Computed values

orthorhombic lanthanum ferrite by PBE+U -> calculated lowest direct bandgap 2.09 eV
hexagonal RbYSe₂ (#194) by r²SCAN -> D_calc 4.44 g/cc, decomposition energy (negative if stable) 37 meV/atom, cohesive energy per atom 4.48 eV atom⁻¹
LuYTa2O8 (C2) by PBE0 -> cell volume per atom 12.1 A^3/atom
tetragonal Ba₈Ni₂Cd₇ (#139) by r²SCAN -> magnetic moment 0.00 μB/atom
Ba2CoMnO6 (Pmma), double counting: following, kelvin: 600 by PBEsol+DMFT at 600 K -> proportion of states on the magnetic ions at that gap's poorer edge 0.0 %
orthorhombic antimony(III) oxyfluoride (#33) by r²SCAN -> calculated lowest direct bandgap 4.16 eV
Ba2MgF6 (I4/mmm) by r2SCAN0 -> enthalpy of formation -4.16 eV atom⁻¹
Al3PSe3 (Pc) by HSE06 -> calculated lowest direct bandgap 2.22 eV, D_calc 3.49 g/cc
HoLuS3 (Cmcm) by r2SCAN+rVV10 -> D_calc 6.70 g/cc, decomposition energy (negative if stable) 5 meV/atom
Li5Cu2C12 (P-6m2) by GGA-PBE -> magnetic moment 0.00 μB/atom
orthorhombic Rb₂Ni₃Se₄ (#70) by HSE06 -> magnetic moment 0.00 μB/atom
Ruddlesden-Popper K₃Zn₂F₇ by r²SCAN -> bulk modulus B0 63 GPa
monoclinic Zn₂Ni₇O₁₀ (#12) by r2SCAN+U -> cell volume per atom 9.5 A^3/atom
Ni2CuGa (Fm-3m) by r²SCAN -> enthalpy of formation -0.24 eV atom⁻¹
monoclinic Rb₂PbZnBr₆ (#12) by r2SCAN+rVV10 -> D_calc 4.83 g/cc, decomposition energy (negative if stable) 63 meV/atom, cohesive energy per atom 2.91 eV atom⁻¹
trigonal rubidium iron molybdate (#164) by r2SCAN+U -> calculated electronic band gap 2.92 eV
trigonal TaMoBe₄ (#164) by r²SCAN -> magnetic moment 0.00 μB/atom
rhombohedral ScCrVO₇ (#146) by r2SCAN+U -> cell volume per atom 18.1 A^3/atom
CsFeO2 (I-42d) by GGA-PBE -> D_calc 4.90 g/cc, decomposition energy (negative if stable) 8 meV/atom, cohesive energy per atom 4.46 eV atom⁻¹
hexagonal LuTa₂B₆ (#191) by r²SCAN -> shear modulus 228 GPa, E-modulus 534 GPa
cubic Ca₂AuSb (#225) by GGA-PBE -> enthalpy of formation -0.92 eV atom⁻¹
orthorhombic Tm₃Pd₄Ge₄ (#71) by GGA-PBE -> bulk modulus B0 116 GPa
tetragonal Ba₄(Se₂)(HF₂)₂F₄ (#139) by r2SCAN+rVV10 -> D_calc 4.53 g/cc, cohesive energy per atom 4.74 eV atom⁻¹
triclinic Al₂Si₄O₁₁ (#1) by r²SCAN -> cell volume per atom 12.0 A^3/atom [measured: Al2Si4O11 (P-1): volume = 13.02 Å³/atom (diffraction)]